Calculated properties

Task: estimate the DFT (r2SCAN) result for Mn4O3F5 (Imm2).
Answer: V/N 11.4 Å³ per atom

Task: estimate the DFT (PBE) result for Pt$_5$Al$_2$Si (Pbam).
Answer: shear modulus μ 34 GPa and E 95 GPa

Q: What does r2SCAN+rVV10 give for Sr$_3$Mn$_2$N$_4$ (C2)?
A: The mass density is 5.20 g/cm^3, the atomization energy per atom is 4.36 eV atom⁻¹ and the density of states at the Fermi energy is 0.088 per eV per atom.

Q: What does r2SCAN+rVV10 give for CsICl (I4/mmm)?
A: The V/N is 43.8 Å³ per atom.

Task: estimate the HSEsol result for TlInSe$_2$ (I$\bar{4}$m2).
Answer: magnetic moment 0.00 μ_B/atom

Q: What does DFT (r2SCAN) give for NaCoAs (P4/nmm)?
A: The formation energy per atom is -0.33 eV atom⁻¹.

Q: What does r2SCAN+U give for Li$_3$V$_5$O$_8$ (P2)?
A: The formation energy per atom is -2.40 eV atom⁻¹.

Q: What does DFT (PBE) give for InGaO$_3$ (Pnma) (spin-restricted)?
A: The shear modulus μ is 73 GPa and the E is 192 GPa.

Q: What does r2SCAN+rVV10 give for LiLaOTe (P4/nmm)?
A: The formation energy with respect to competing phases is -2 meV atom⁻¹.

Q: What does hybrid DFT (HSE06) give for CaZnSi$_2$P$_4$ (Pc)?
A: The theoretical bandgap energy is 1.98 eV.

Task: estimate the DFT (r2SCAN) result for ScPtSn (P$\bar{6}$2m).
Answer: mass density 10.17 g/cm^3, formation energy with respect to competing phases 36 meV atom⁻¹, atomization energy per atom 5.39 eV atom⁻¹ and density of states at the Fermi energy 0.32 per eV per atom

Task: estimate the DFT (r2SCAN) result for Cs$_2$O (Pnma).
Answer: V/N 34.1 Å³ per atom
Experimentally, Cs2O (R-3m) has a volume of 33.10 Å³/atom (diffraction).